Crystal; Space group; Functional; Result; measured
Ac2CoSnO6; #12; r2SCAN+U; me* 1.30 mₑ; -
La4Ir2Se; #166; r2SCAN+rVV10; "minimum La–Ir interatomic distance 2.83 Å; minimum La–Se interatomic distance 3.15 Å"; -
La2YMgN; P4/mmm; r2SCAN+rVV10; electronic density of states at the Fermi level N(EF) 0.83 per eV per atom; -
Pt2Ga; #194; r2SCAN meta-GGA; mean atomic volume 15.0 Å³/atom; Pt2Ga (Pmma): volume = 14.67 Å³/atom (diffraction)
Ca3AgZn3; #12; r2SCAN meta-GGA; "stiffness coefficient c11 55.2 GPa; stiffness coefficient c12 35.9 GPa; stiffness coefficient c13 33.7 GPa; stiffness coefficient c22 53.9 GPa; stiffness coefficient c23 35.0 GPa; stiffness coefficient c33 57.3 GPa"; -
K2NiF4-type rubidium tetrafluorozincate; -; r2SCAN meta-GGA; computed band gap Eg 5.16 eV; -
C7H5NdO7S; #2; r2SCAN+rVV10; "shear elastic modulus 17.6 GPa; modulus of elasticity 46.9 GPa; Poisson ratio (ν) 0.33; density 2.80 g/cm³; hydrostatic bulk modulus 37.6 GPa; elastic anisotropy (universal index) 3.6"; -
Zr3RhIr2Ga3; #189; r2SCAN meta-GGA; "shear elastic modulus 61.1 GPa; modulus of elasticity 164 GPa; Poisson ratio (ν) 0.34; density 10.5 g/cm³; hydrostatic bulk modulus 169 GPa; elastic anisotropy (universal index) 1.7"; -